Computed values

ordered MoSe0.5Te1.5 (#156), +2% strain applied along the [0001] axis | rVV10 | atomic volume 25.6 A^3/atom
anatase TiO2 (I41/amd), -3% biaxial strain in the (110) plane | RPBE | atomic volume 11.6 A^3/atom; vs experiment: unstrained TiO2 (I41/amd): volume = 11.37 Å³/atom (298 K, diffraction)
ordered ZnS0.5Se0.5 (#115), P-4m2 ordered phase, 67% dissimilar pairs | MACE-MPA-0+D3(BJ) (machine-learned potential) | atomic volume 21.1 A^3/atom
HfSnS2Se2 (P3m1) | PBE+D3(BJ) | atomic volume 23.5 A^3/atom
K2TaNbO6 (Pm) | DFT-PBEsol | atomic volume 12.7 A^3/atom
Mo4MnSi3 (molybdenum manganese silicide) (#140) | DFT-PBE | atomic volume 13.9 A^3/atom
ordered Sc0.25Al0.25In0.5N (#10), under biaxial strain of -2% in the (001) plane | DFT-PBE | atomic volume 11.2 A^3/atom
TaNbN (tantalum niobium nitride) (#129), +1.6% strain applied along the [110] axis | DFT-PBEsol | atomic volume 13.0 A^3/atom
ordered GaP0.5Sb0.5 (#166) | DFT-PBEsol | atomic volume 20.1 A^3/atom
C5Si9 (#160) | MACE-MPA-0 (machine-learned potential) | atomic volume 12.4 A^3/atom
CoIr2Ni5Si8 (Pm) | DFT-PBEsol | atomic volume 12.4 A^3/atom
ordered Cs0.5Rb0.5F (#123) | DFT-PBE | atomic volume 26.3 A^3/atom
NbZrN2 (niobium zirconium nitride) (#187) | PET-OMAD-S (machine-learned potential) | atomic volume 11.0 A^3/atom
hexagonal GeSb2Te4 (R-3m) | DFT (LDA) | atomic volume 30.0 A^3/atom
beta-brass (CuZn) (#221), at 2.5 GPa | PET-OMAD-S (machine-learned potential) | atomic volume 12.1 A^3/atom; vs experiment: CuZn (Pm-3m) at ambient pressure: volume = 12.77 Å³/atom (diffraction)
orthorhombic tridymite (SiO2) (#20), +2% strain applied along the [001] axis | non-SCC DFTB (tight binding) | atomic volume 14.2 A^3/atom; vs experiment: unstrained SiO2 (C2221): volume = 15.08 Å³/atom (diffraction)
Cs2PbSnBr6 (cesium lead tin bromide) (#123), +1.2% strain applied along the [100] axis | DFT-PBE | atomic volume 42.6 A^3/atom
Sr2CuTeO6 (I4/m), +2.4% biaxial strain in the (001) plane | DFT (r2SCAN) | atomic volume 12.8 A^3/atom; vs experiment: unstrained Sr2CuTeO6 (I4/m): volume = 12.49 Å³/atom (diffraction)
Be3CoO4 (beryllium cobalt oxide) (#38) | MACE-MPA-0 (machine-learned potential) (remark: not the ground state) | atomic volume 8.5 A^3/atom
2H-TaS2 (#194), at 1.5 GPa | optB88-vdW | atomic volume 19.1 A^3/atom; vs experiment: TaS2 (P63/mmc) at ambient pressure: volume = 19.18 Å³/atom (diffraction)
LuZr (Cm), -1.6% uniaxial strain along [010] | DFT-PBEsol | atomic volume 24.4 A^3/atom
B4N3P (#25) | PET-OMAD-S (machine-learned potential) | atomic volume 7.2 A^3/atom
GdCuPbSe3 (gadolinium copper lead selenide) (#62) | PBE+U | atomic volume 25.2 A^3/atom
ordered Ta0.25Nb0.75N (#25) | MACE-MPA-0 (machine-learned potential) | atomic volume 10.9 A^3/atom
VPt2NiSi2 (vanadium platinum nickel silicide) (#26) | SevenNet-0 (machine-learned potential) | atomic volume 13.8 A^3/atom
ordered CsPbCl1.5I1.5 (#25), at 1.5 GPa | PET-OMAD-S+D3(BJ) (machine-learned potential) | atomic volume 37.7 A^3/atom
B2NP (#160) | AM05 | atomic volume 8.7 A^3/atom
Ba2BiNbO6 (barium bismuth niobium oxide) (#38), at 2.5 GPa | DFT-PBEsol (remark: doubtful: the k-mesh, or the interpolation on it, may be too coarse) | atomic volume 16.0 A^3/atom
ordered Si0.5Ge0.5 (#156) | Tersoff (force field) | atomic volume 21.3 A^3/atom
GeSi2O6 (C222), at 6 GPa | PET-OMat-S (machine-learned potential) | atomic volume 14.2 A^3/atom
Fe3NiB2 (iron nickel boride) (#42), under biaxial strain of -1% in the (001) plane | PET-OMat-S (machine-learned potential) | atomic volume 8.9 A^3/atom
LuLa4Sc3Si4 (lutetium lanthanum scandium silicide) (#12), +1% strain applied along the [001] axis | PET-OMAD-S (machine-learned potential) | atomic volume 24.8 A^3/atom